Task: estimate the PET-OMat-S (machine-learned potential) result for PdNiGe<sub>4</sub> in No. 166.
Answer: VRH shear modulus G 25.15 GPa, Young's modulus E in the Hill approximation 69.27 GPa, stiffness matrix element C11 127.7 GPa, stiffness matrix element C12 82.53 GPa, stiffness matrix element C13 74.77 GPa and stiffness matrix element C33 126.5 GPa

Q: What does DFT-LDA give for rock-salt indium nitride?
A: The VRH shear modulus G is 111.0 GPa, the Young's modulus E in the Hill approximation is 279.8 GPa, the stiffness matrix element C11 is 310.2 GPa, the stiffness matrix element C12 is 136.2 GPa and the stiffness matrix element C44 is 130.7 GPa.

Q: What does PET-OMat-S (machine-learned potential) give for FeRhAsBi in No. 156 (remark: not the ground state)?
A: The VRH shear modulus G is 29.48 GPa, the Young's modulus E in the Hill approximation is 77.64 GPa, the stiffness matrix element C11 is 94.16 GPa, the stiffness matrix element C12 is 43.86 GPa, the stiffness matrix element C13 is 63.24 GPa and the stiffness matrix element C33 is 126.7 GPa.

Task: estimate the PET-OMAD-S (machine-learned potential) result for KF in Fm-3m.
Answer: VRH shear modulus G 17.92 GPa, Young's modulus E in the Hill approximation 45.15 GPa, stiffness matrix element C11 66.09 GPa, stiffness matrix element C12 13.95 GPa, stiffness matrix element C44 13.88 GPa and isotropic Poisson ratio (VRH) 0.260
Measurements on it find a shear modulus of 16.88 GPa (rock salt, 298 K, Hill average of single-crystal constants, ultrasonic pulse), a Young's modulus of 42.58 GPa (NaCl structure, polycrystal, 298 K, Voigt-Reuss-Hill average of single-crystal constants, from single-crystal elastic constants), a C11 of 65.6 GPa (single crystal, 300 K), a C12 of 15.2 GPa (single crystal, 300 K), a C44 of 12.8 GPa (rock salt, single crystal) and a Poisson's ratio of 0.274 (298 K).

Task: estimate the PET-OMat-S (machine-learned potential) result for Ga4Al2PAs5 in Cm.
Answer: VRH shear modulus G 40.39 GPa and Young's modulus E in the Hill approximation 100.2 GPa

Task: estimate the PET-OMat-S (machine-learned potential) result for cubic tantalum carbide.
Answer: VRH shear modulus G 178.6 GPa, Young's modulus E in the Hill approximation 452.4 GPa, stiffness matrix element C11 667.0 GPa, stiffness matrix element C12 151.3 GPa and stiffness matrix element C44 139.2 GPa
As measured, it has a shear modulus of 220 GPa (B1, 300 K), a Young's modulus of 560 GPa, a C11 of 550 GPa (B1, single crystal, neutron data), a C12 of 150 GPa (B1, single crystal, neutron data) and a C44 of 153 GPa (B1, single crystal, ultrasonics).

Q: What does PET-OMat-S (machine-learned potential) give for CuNiSe<sub>2</sub> in No. 156?
A: The VRH shear modulus G is 19.19 GPa, the Young's modulus E in the Hill approximation is 53.16 GPa, the stiffness matrix element C11 is 108.8 GPa, the stiffness matrix element C12 is 80.75 GPa, the stiffness matrix element C13 is 50.81 GPa and the stiffness matrix element C33 is 116.3 GPa.

Q: What does SevenNet-l3i5 (machine-learned potential) give for Ni<sub>3</sub>Pd in No. 194?
A: The VRH shear modulus G is 49.19 GPa, the Young's modulus E in the Hill approximation is 135.9 GPa, the total-energy difference E − E_Fm-3m is -90.65 meV/atom, the isotropic Poisson ratio (VRH) is 0.381, the isotropic aggregate V<sub>P</sub> is 5.140 km/s and the v<sub>t</sub> (polycrystal) is 2.254 km/s.

Q: What does GFN1-xTB (tight binding) give for Ga<sub>3</sub>P<sub>2</sub>As in No. 156?
A: The VRH shear modulus G is 35.35 GPa, the Young's modulus E in the Hill approximation is 89.77 GPa, the stiffness matrix element C11 is 117.8 GPa, the stiffness matrix element C12 is 42.70 GPa, the stiffness matrix element C13 is 34.86 GPa and the stiffness matrix element C33 is 124.4 GPa.

Q: What does MACE-MPA-0 (machine-learned potential) give for ScGa<sub>2</sub>AlO<sub>6</sub> in No. 146?
A: The VRH shear modulus G is 84.68 GPa, the Young's modulus E in the Hill approximation is 220.4 GPa, the stiffness matrix element C11 is 347.4 GPa, the stiffness matrix element C12 is 159.7 GPa, the stiffness matrix element C13 is 103.7 GPa and the stiffness matrix element C33 is 266.4 GPa.

Q: What does MACE-MPA-0 (machine-learned potential) give for fcc iron (remark: not the ground state)?
A: The VRH shear modulus G is 75.59 GPa, the Young's modulus E in the Hill approximation is 162.3 GPa, the stiffness matrix element C11 is 113.7 GPa, the stiffness matrix element C12 is 38.24 GPa, the stiffness matrix element C44 is 120.0 GPa and the isotropic Poisson ratio (VRH) is 0.073.
Measurements on it find a Young's modulus of 120 GPa (austenite (fcc), 1185 K, dynamic technique), a C11 of 154 GPa (fcc, 1428 K), a C12 of 122 GPa (γ (fcc), single crystal, 1428 K, adiabatic, approximate) and a C44 of 77 GPa (γ (fcc), single crystal, 1428 K, adiabatic, approximate). Measurements on Fe (Im-3m) find a shear modulus of 81.6 GPa (293 K) and a Poisson's ratio of 0.293 (293 K, soft).

Q: What does PET-MAD-S 1.6 (machine-learned potential) give for ordered Na<sub>0.8</sub>Li<sub>0.2</sub>H in No. 139?
A: The VRH shear modulus G is 23.06 GPa, the Young's modulus E in the Hill approximation is 51.18 GPa, the stiffness matrix element C11 is 53.58 GPa, the stiffness matrix element C12 is 3.72 GPa, the stiffness matrix element C13 is 8.09 GPa and the stiffness matrix element C33 is 49.70 GPa.

Q: What does GGA-PBE give for In<sub>2</sub>O<sub>3</sub> (indium oxide) in No. 164?
A: The VRH shear modulus G is 23.26 GPa, the Young's modulus E in the Hill approximation is 65.13 GPa, the stiffness matrix element C11 is 238.5 GPa, the stiffness matrix element C12 is 147.3 GPa and the stiffness matrix element C13 is 94.22 GPa.
Experiment gives In2O3 (phase not stated) a Young's modulus of 160.03 GPa (film, 298 K, crystallised by plasma bombardment at -800 V bias, on glass, 30 nm indentation depth, nanoindentation).

Task: estimate the MACE-MPA-0 (machine-learned potential) result for Sn2SiGeO8 in Pmmn.
Answer: VRH shear modulus G 99.45 GPa, Young's modulus E in the Hill approximation 254.4 GPa, maximum zone-centre phonon frequency ω<sub>max</sub> of the modelled cell 799.0 cm⁻¹, total energy with respect to the Imm2-ordered phase -0.799 meV/atom, isotropic Poisson ratio (VRH) 0.279 and isotropic aggregate V<sub>P</sub> 7.339 km/s

Task: estimate the PET-OMat-S (machine-learned potential) result for RuCo4Ni2 in Cm.
Answer: VRH shear modulus G 96.43 GPa, Young's modulus E in the Hill approximation 244.9 GPa, isotropic Poisson ratio (VRH) 0.270, isotropic aggregate V<sub>P</sub> 5.670 km/s, v<sub>t</sub> (polycrystal) 3.184 km/s and Debye temperature derived from elastic moduli 469.7 K

Task: estimate the PET-OMat-S (machine-learned potential) result for TaHf<sub>2</sub>C<sub>3</sub> in No. 71.
Answer: VRH shear modulus G 185.8 GPa and Young's modulus E in the Hill approximation 449.2 GPa

Q: What does MACE-MPA-0 (machine-learned potential) give for ZrGeO<sub>4</sub> (zirconium germanate) in No. 12?
A: The VRH shear modulus G is 25.39 GPa, the Young's modulus E in the Hill approximation is 71.43 GPa, the isotropic Poisson ratio (VRH) is 0.407, the isotropic aggregate V<sub>P</sub> is 5.876 km/s, the v<sub>t</sub> (polycrystal) is 2.328 km/s and the Debye temperature derived from elastic moduli is 330.1 K.

Q: What does GFN1-xTB (tight binding) give for diamond cubic silicon in No. 227?
A: The VRH shear modulus G is 46.74 GPa, the Young's modulus E in the Hill approximation is 118.3 GPa, the stiffness matrix element C11 is 129.0 GPa, the stiffness matrix element C12 is 61.44 GPa, the stiffness matrix element C44 is 58.12 GPa and the isotropic Poisson ratio (VRH) is 0.265.
Experimentally, it has a shear modulus of 66.5 GPa, a Young's modulus of 160 GPa (diamond), a C11 of 166 GPa (diamond, single crystal, pure), a C12 of 63.5 GPa (diamond, single crystal, 298 K, p-type, 160 ohm cm, Debye-Sears effect), a C44 of 79.56 GPa (cubic, single crystal) and a Poisson's ratio of 0.28 (diamond cubic, 300 K, (100) orientation).

Q: What does PBE+D3(BJ) give for InTe in P63/mmc (on the lattice of InSe) (remark: doubtful)?
A: The VRH shear modulus G is 18.02 GPa, the Young's modulus E in the Hill approximation is 49.01 GPa, the stiffness matrix element C11 is 76.79 GPa, the stiffness matrix element C12 is 44.63 GPa, the stiffness matrix element C13 is 42.10 GPa and the stiffness matrix element C33 is 120.5 GPa.

Task: estimate the PET-OMAD-S (machine-learned potential) result for Ta<sub>2</sub>MoLi in No. 225.
Answer: VRH shear modulus G 55.67 GPa, Young's modulus E in the Hill approximation 150.4 GPa, stiffness matrix element C11 220.1 GPa, stiffness matrix element C12 142.4 GPa, stiffness matrix element C44 70.88 GPa and isotropic Poisson ratio (VRH) 0.351

Q: What does DFT-LDA give for wurtzite zinc telluride in No. 186?
A: The VRH shear modulus G is 25.48 GPa, the Young's modulus E in the Hill approximation is 66.21 GPa, the stiffness matrix element C11 is 91.86 GPa, the stiffness matrix element C12 is 40.72 GPa and the stiffness matrix element C13 is 30.23 GPa.
When ZnTe (F-43m) is measured, the shear modulus is 23.5 GPa and the Young's modulus is 61.1 GPa.

Task: estimate the Tersoff (force field) result for 4H-Ge in P63/mmc.
Answer: VRH shear modulus G 58.07 GPa, Young's modulus E in the Hill approximation 138.8 GPa, total-energy difference E − E_P43212 -484.7 meV/atom, isotropic Poisson ratio (VRH) 0.195, Vickers hardness (empirical model) 8.769 GPa and isotropic aggregate V<sub>P</sub> 5.362 km/s
As measured, Ge (Fd-3m) has a shear modulus of 55.7 GPa (isotropic average), a Young's modulus of 141 GPa (orientation average), a Poisson's ratio of 0.28, a Knoop hardness of 7.65 GPa and a longitudinal speed of sound of 5400 m/s (low frequency).

Task: estimate the rigid-ion Morse (force field) result for Ca<sub>2</sub>TiSnO<sub>6</sub> in No. 123.
Answer: VRH shear modulus G 99.33 GPa, Young's modulus E in the Hill approximation 248.6 GPa, stiffness matrix element C11 301.7 GPa, stiffness matrix element C12 96.34 GPa, stiffness matrix element C13 98.91 GPa and stiffness matrix element C33 308.7 GPa

Q: What does SevenNet-0 (machine-learned potential) give for CoPtNi<sub>2</sub>Si<sub>4</sub> in No. 11?
A: The VRH shear modulus G is 46.50 GPa, the Young's modulus E in the Hill approximation is 127.9 GPa, the isotropic Poisson ratio (VRH) is 0.375, the isotropic aggregate V<sub>P</sub> is 5.455 km/s, the v<sub>t</sub> (polycrystal) is 2.438 km/s and the Debye temperature derived from elastic moduli is 349.7 K.